Computed values

When TiAs (P63/mmc) is measured, the band gap is 0 eV (metallic, no gap). TiAs (space group P-6m2) was studied in HISS, where its calculated band gap equals 0.00 eV.
Al2CO (space group P-4m2) (+4.5% biaxial strain in the (001) plane) was studied in HSE06 hybrid DFT, where its calculated band gap equals 2.62 eV.
Within HSE06 hybrid DFT, cubic PtPd6Ag (space group Fm-3m) (on the lattice of PtPd6Cu) is found to have a calculated band gap of 0.00 eV.
monoclinic Lu3HfPd4 (space group Cm) was studied in HSE06 hybrid DFT, where its calculated band gap equals 0.00 eV.
half-Heusler TiPtGe (-3% biaxial strain in the (110) plane) was studied in DSH+SOC, where its calculated band gap equals 1.19 eV.
ScInGaAl3P6 (space group P3) was studied in r²SCANh, where its calculated band gap equals 2.60 eV.
monoclinic Nb2Ta (space group C2/m) was studied in HSE06 hybrid DFT, where its calculated band gap equals 0.00 eV.
monoclinic Be2Zn2Te3S (space group Pm) was studied in HISS+SOC, where its calculated band gap equals 2.05 eV.